DFT results

TiPt3S8 [P-3m1, No. 164] | r²SCAN+D3(BJ) | unit-cell edge length a 3.517 Å | cell length c 21.23 Å | crystallographic density Dx 6.496 g/cc | mean nearest-neighbour (NN) spacing 2.396 Å
graphite (carbon) [P6_3/mmc, No. 194], uniaxial [1-100] strain of -1% | GFN1-xTB (tight binding) (remark: without LO-TO splitting) | ω_max(Γ) 1544 1/cm; vs measured: unstrained C (hexagonal graphite, P63/mmc): highest zone-centre phonon 1588 cm⁻¹ (infrared spectroscopy)
TiRe [Pm-3m, No. 221] | vdW-DF3-opt2 | mean atomic volume 14.9 Å³ per atom; vs measured: volume 14.95 Å³/atom (diffraction)
HP3-silicon(IV) sulfide | HSEsol | calculated direct gap Eg,dir 4.220 eV
wolframite-type scandium orthotantalate [P2/c, No. 13], uniaxial [100] strain of -2% | PBEsol | mean atomic volume 11.5 Å³ per atom
In5GaP6 [P-4m2] | B3PW91 | calculated electronic band gap 1.79 eV
Al3BP3Sb [P3m1] | r²SCAN+SOC | density of states N(E) averaged over approximately EF ± 0.2 eV 0.136 states/eV per atom
Co3PtGeSi3 [R3, No. 146], in the unit cell of Co3NiGeSi3 | mBEEF | density of states N(E) averaged over approximately EF ± 0.2 eV 0.408 states/eV per atom